Simulation summary

* LaZnSi(11-20) slab [No. 187], thickness t = 16.7 Å: PET-OMAD-S (machine-learned potential) surface formation energy 1.08 J m⁻²
* CoPdNi [P3m1]: r2SCAN meta-GGA cell length a 2.608 Å, length of lattice vector c 25.03 Å
* CsC2N5 [No. 15], germanium substituting for carbon (3-fold site), 6.25% Ge doping: r2SCAN meta-GGA cell length a 8.418 Å, unit-cell parameter b 11.32 Å, length of lattice vector c 6.911 Å, average distance from the dopant site to its 3 nearest neighbors 1.818 Å, relative variation of the volume per atom 2.065 %
* CaNi2P4 [No. 70]: SevenNet-l3i5 (machine-learned potential) (remark: without LO-TO splitting) maximum zone-center phonon frequency (no LO-TO splitting) 450 cm-1
* SrMnSb2(1 0 0) slab [No. 129], thickness t = 8.7 Å: DFT-LDA (remark: not the ground state) electron work function 3.70 eV
* ScGeTe, (100) thin film, approximately 10 Å thick, indexed in the unit cell of the ordered structure: DFT (PBEsol) cell length a 3.833 Å, unit-cell parameter b 8.683 Å, average nearest-neighbor distance ⟨d_NN⟩ 2.781 Å, vertical height h between the lowest and highest atoms 8.203 Å
* Cu4Zn3Al2 [No. 164]: r²SCAN+rVV10 average DOS within approximately ±0.2 eV of the Fermi level 0.160 states/eV per atom
* Fr2Tl3I5 [No. 12], neutral thallium-site vacancy (6-fold site), relative to the pure elements, supercell of 30 atoms: r²SCAN+rVV10 formation energy 2.18 eV
* Eu2O2S [P-3m1], (11-20) surface, 3.8 Å film: HSE06 hybrid DFT (remark: doubtful: it includes the strain energy of another functional's geometry) surface formation energy 1.00 J m⁻²
* PtPd3In4 [No. 166]: DFT-LDA average DOS within approximately ±0.4 eV of the Fermi level 0.378 states/eV per atom
* B5N4P [No. 82], sulfur substituting for nitrogen, 1 out of 16: HSE06 hybrid DFT (remark: doubtful: it includes the strain energy of another functional's geometry) substitution energy E_sub 5.37 eV
* HfPd8Al2(0 0 1) slab [No. 71], thickness t = 6.1 Å: DFT (PBEsol) electron work function 4.82 eV
* Pt2Al3 [P-3m1], neutral Pt-on-Al antisite (11-fold site), 45-atom cell: DFT-LDA average DOS within approximately ±0.4 eV of the Fermi level 0.237 states/eV per atom
* La3Ni4Ga2(0 1 0) slab [No. 12], thickness t = 8.4 Å: DFT-LDA (remark: doubtful: it includes the strain energy of another functional's geometry) surface formation energy 1.45 J m⁻²
* MoAl [No. 129]: HISS average DOS within approximately ±0.4 eV of the Fermi level 0.325 states/eV per atom, polycrystalline shear modulus in the Voigt-Reuss-Hill approximation 127.3 GPa, Hill Young's modulus E_H 313.0 GPa, C11 356.7 GPa, C12 96.34 GPa, C13 134.0 GPa
* Mg2ScAu4Al [No. 166], neutral scandium-site vacancy, relative to the pure elements, supercell of 32 atoms: r²SCAN+SOC (remark: doubtful: it includes the strain energy of another functional's geometry) formation energy 2.57 eV
* Zn7S6Te [No. 160], neutral tellurium antisite on the zinc site (site 7 of 7), 42-atom host supercell: DFT (PBEsol) calculated largest energy gap near the Fermi level 0.385 eV, calculated E_LUMO − E_HOMO 0.385 eV
* Hf2TiN [No. 71]: mBEEF calculated bandgap 0.00 eV
* Ba2LaRuO6 [No. 148]: HISS (remark: not the ground state) calculated largest energy gap near the Fermi level 3.266 eV, calculated E_LUMO − E_HOMO 3.266 eV, largest single-site spin moment (m_max) 2.014 μB [experimental value: Ba2LaRuO6 (P-1): ordered moment 1.96 μB (powder, for Ru, neutron diffraction)]
* Hg3STe2(1 0 0) slab [No. 36], thickness t = 6.7 Å: DFT-LDA electron affinity (EA) 4.08 eV
* Rh5InAl4 [P4/mmm]: DFT (PBEsol) minimum optical phonon frequency ω_min at the Γ point (imaginary modes negative) 67.33 cm-1
* MnRu4FeGa2 [No. 123], zinc substituting for gallium (site 1 of 2), 1 out of 8: r2SCAN meta-GGA substitution energy E_sub 1.01 eV
* MgCN2 [R-3m], (11-20) surface, 4.9 Å film: SCAN calculated smallest direct gap 3.571 eV
* cerium disulfide [No. 225]: DFT (PBEsol) calculated bandgap 0.88 eV
* Fe5B2Ga [No. 140]: DFT (PBEsol) V/N 9.9 Å^3/atom
* SnSi3C [No. 44]: r2SCAN meta-GGA ΔE_f 0.37 eV per atom
* Sr8RhAu2(0 1 0) slab [No. 12], thickness t = 9.6 Å: HSE06 hybrid DFT calculated bandgap 0.00 eV
* NiIn6Bi2 [No. 157]: DFT (PBEsol) cell length a 7.946 Å, length of lattice vector c 4.118 Å
* Pt5NiGe3(0 1 0) slab [No. 38], thickness t = 11.5 Å: WC average DOS within approximately ±0.2 eV of the Fermi level 0.371 states/eV per atom
* TaCo2 [No. 227]: DFT (PBEsol) average DOS within approximately ±0.4 eV of the Fermi level 1.392 states/eV per atom, spin polarization ratio near the Fermi energy -11.03 %, largest single-site spin moment (m_max) 0.321 μB
* HfZrN2O [I4mm]: HSE06 hybrid DFT calculated bandgap 2.85 eV
* W2Si(0 1 0) slab [No. 70], thickness t = 4.2 Å: HSE06 hybrid DFT average DOS within approximately ±0.2 eV of the Fermi level 0.390 states/eV per atom